At the r2SCAN level, Si3C (P-3m1) shows an E_form of 0.29 eV/atom.
According to r2SCAN, ordered Sn0.2Ge0.8 (R3m) ([0001] axis strained uniaxially by +0.8%) has an avg. transverse strain εT of -0.133 %.
According to r2SCAN, Y2AlGaW2O12 (P-3) (remark: without LO-TO splitting) has an ω_max(Γ) of 912 cm-1.
At the PBEsol level, Si5Sn (I-4m2) (remark: without LO-TO splitting) shows an ω_max(Γ) of 476 cm-1.
At the HSE06 level, K2BaMnBr6 (P-3m1) shows a theoretical electronic band gap of 4.12 eV.
According to r²SCAN+rVV10, rhombohedral LN (R3c) has a V/N of 10.5 Å³ per atom. In experiments on LiNbO3 (R3c), the volume is 10.55 Å³/atom (diffraction).
At the SG4 level, RbTl3Si2Se6 (P1) shows a direction-averaged hole mass mh (harmonic mean) of 1.164 m₀.
At the LDA level, InGaMo2O8 (P-3m1) shows a CBM effective mass of 2.20 m₀.
At the PBEsol level, BeInAlSeS3 (P1) shows an E_form of -0.85 eV/atom.
According to LAK, PbSn3Se3S (Amm2) (remark: doubtful: it relaxed to a cell whose proportions differ from the given one's by over 8%) has a direction-averaged hole mass mh (harmonic mean) of 0.496 m₀ and an alloy formation enthalpy from the Cmmm parent compounds PbSn3Se4 and PbSn3S4 of -35.83 meV per atom.
According to PBEsol, CaAgInSe3 (Cm) has a V/N of 29.6 Å³ per atom.
At the r²SCAN+D3(BJ) level, ZrAs2O6F2 (P-3m1) shows a lowest optical phonon frequency at Γ (imaginary shown as negative) of -38.04 cm-1.
According to rVV10, Sn2H3Br (Cmcm) has a CBM effective mass of 0.29 m₀.
At the PBEsol on HSE06 bands+SOC level, CN (Pnnm) (ε_biax = +1.6% in the (010) plane) shows an isotropically averaged electron mobility μe at 300 K of 53.46 cm²/(V s), a directionally averaged electron mobility in the plane of the applied strain at T = 300 K of 34.53 cm²/(V s), an electron mobility μe normal to the strain plane at 300 K of 91.31 cm²/(V s), an orientation-averaged mobility of holes at 300 K of 847.8 cm²/(V s), an average hole mobility in the strained plane at 300 K of 545.1 cm²/(V s) and an out-of-plane hole mobility at 300 K (normal to the strain plane) of 1453 cm²/(V s).
At the PBEsol level, ZrNb2W3 (P4/mmm) shows an elastic stiffness c33 of 308.8 GPa, an elastic stiffness c44 of 55.54 GPa, a ν_VRH of 0.368, a polycrystalline longitudinal sound velocity of 4.710 km s⁻¹, a shear sound speed (polycrystalline) of 2.150 km s⁻¹ and a Debye temperature from elastic constants of 280.3 K.
According to PBEsol+D3(BJ), Ca3Sn (Pm-3m) has a DOS near EF (about ±0.2 eV) of 0.527 states/eV per atom.